According to r²SCAN+rVV10, a film, in (010) orientation, of calcium magnesium silicide (CaMgSi) (ca. 9 Å thick) has a CBM depth below vacuum of 2.98 eV.
Experimentally, WS2 (R3m) has an electron affinity of 3.62 eV (film, 1 layer, inverse photoemission with UPS). According to PBE0@PBE, a two-dimensional structure of tungsten disulfide (WS₂) (P6₃/mmc, No. 194) (2-layer) has a CBM depth below vacuum of 3.31 eV.
Experimentally, CdTe (cubic, F-43m) has an electron affinity of 4.28 eV. At the DFT (PBEsol) level, a (110)-oriented surface of cadmium telluride (CdTe) (16.1 Å slab) shows a CBM depth below vacuum of 4.10 eV.
At the DFT (PBE) level, the (11-20) surface of LuScNi2Sb2 (R3m) (8.6 Å film) shows a CBM depth below vacuum of 3.57 eV.
Measurements on GaSe (phase not stated) find an electron affinity of 3.35 eV. At the HSE06@PBE level, a sheet of γ-GaSe (R3m) (2 layers) shows a CBM depth below vacuum of 3.62 eV.
According to DFT (PBEsol), a film, in (001) orientation, of germanium dioxide (GeO₂) (approximately 7 Å thick, with Sn on the outermost Ge sites) has a CBM depth below vacuum of 5.52 eV.
At the PBE+D3(BJ) level, a sheet of W2MoS6 (Cm) (1 layer) shows a CBM depth below vacuum of 3.89 eV.
Experimentally, KCl (Fm-3m) has an electron affinity of 0.413 eV. At the DFT (r2SCAN) level, the (110) surface of B2 KCl (Pm-3m) (15.9 Å film) shows a CBM depth below vacuum of 0.72 eV.
According to DFT (PBEsol), a (001)-oriented surface of silicon (Si) (d_slab = 8.2 Å, hydrogen termination) has a CBM depth below vacuum of 3.75 eV.
At the DFT (r2SCAN) level, the neutral oxygen vacancy (VO) in a sheet of ZnH₂O₂ (simulation box of 35 atoms) (remark: doubtful) shows a CBM depth below vacuum of 0.90 eV.
Measurements on the (10-10) surface of GaN (P63mc) find an electron affinity of 4.06 eV ((10-10) face, scanning tunnelling spectroscopy in vacuum). At the HSE06@PBE level, a (10-10)-oriented surface of gallium nitride (GaN) (11.0 Å slab) shows a CBM depth below vacuum of 3.68 eV.
According to DFT (PBE), a (110) film of InAs (about 13 Å thick) has a CBM depth below vacuum of 4.37 eV.
At the HSE06@PBE level, a sheet of In3Se2S (Cm) (1 layer) shows a CBM depth below vacuum of 4.15 eV.
According to WC, a film, in (11-20) orientation, of InAlP₂ (thickness ≈ 8 Å, indexed as {110} in the underlying cubic cell, Sb substituted for the outermost P) has a CBM depth below vacuum of 3.83 eV.
Experimentally, Al2O3 (phase not stated) has an electron affinity of 1.92 eV. At the PBE+D3 level, a (100)-oriented surface of θ-alumina (C2/m, No. 12) (11.5 Å slab) shows a CBM depth below vacuum of 2.55 eV.
At the DFT (PBE) level, a (110)-oriented surface of cubic aluminum phosphide (7.8 Å slab) shows a CBM depth below vacuum of 4.32 eV.
According to hybrid DFT (HSE06), a two-dimensional structure of SnSSe (remark: doubtful) has a CBM depth below vacuum of 4.88 eV.
At the DFT (PBE) level, a (100)-oriented surface of In₅P₃As₂ (Imm2, No. 44) (4.3 Å slab) shows a CBM depth below vacuum of 3.56 eV.
Experiment gives SiO2 (amorphous) an electron affinity of 0.9 eV (300 K, approximate). According to DFT (PBE), a (001)-oriented surface of α-cristobalite silica (P4₁2₁2, No. 92) (5.3 Å slab) has a CBM depth below vacuum of 4.73 eV.
According to DFT (PBE), a (110)-oriented surface of zinc-blende SiGe (F-43m, No. 216) (d_slab = 21.8 Å, hydrogen termination) has a CBM depth below vacuum of 3.65 eV.
At the rev-vdW-DF2 level, a two-dimensional structure of PbSnO₂Cl₂ (Pc, No. 7) (2-layer) shows a CBM depth below vacuum of 5.10 eV.
At the DFT (r2SCAN) level, the (110) surface of ThSiO4 (I41/amd) (7.6 Å film) shows a CBM depth below vacuum of 2.62 eV.
In the lab, MoS2 (P63/mmc) shows an electron affinity of 4 eV. According to PBE+D3(BJ), a two-dimensional structure of rhombohedral molybdenum disulfide (5-layer) (remark: doubtful) has a CBM depth below vacuum of 4.49 eV.
According to DFT (PBE), a (11-20)-oriented surface of yttrium orthoaluminate (YAlO₃) (R-3c, No. 167) (10.6 Å slab) has a CBM depth below vacuum of 2.46 eV.
According to revPBE, a (110)-oriented surface of hafnium silicate (HfSiO₄) (I4₁/amd, No. 141) (4.7 Å slab) has a CBM depth below vacuum of 3.43 eV.
According to rVV10, a film, in (100) orientation, of TaPO₅ (~10 Å thick, indexed on the ordered crystal's axes) has a CBM depth below vacuum of 5.13 eV.
As measured, MgO (Fm-3m) has an electron affinity of 0.85 eV. According to HSE03, a (10-10)-oriented surface of wurtzite magnesium oxide (14.3 Å slab) has a CBM depth below vacuum of 2.26 eV.
At the HSE06@PBE level, a two-dimensional structure of tungsten diselenide (WSe₂) shows a CBM depth below vacuum of 3.06 eV.
At the optB88-vdW level, a two-dimensional structure of orthorhombic palladium disulfide (2-layer) shows a CBM depth below vacuum of 4.80 eV.
According to PBE+D3(BJ), a film, in (110) orientation, of gallium phosphide (GaP) (approximately 10 Å thick, with N on the outermost P sites) has a CBM depth below vacuum of 4.83 eV.
According to DFT (PBE), the (11-20) surface of MgZnSSe (P3m1) (10.1 Å film) has a CBM depth below vacuum of 3.57 eV.
At the DFT (PBEsol) level, a sheet of BiSbS3 shows a CBM depth below vacuum of 5.22 eV.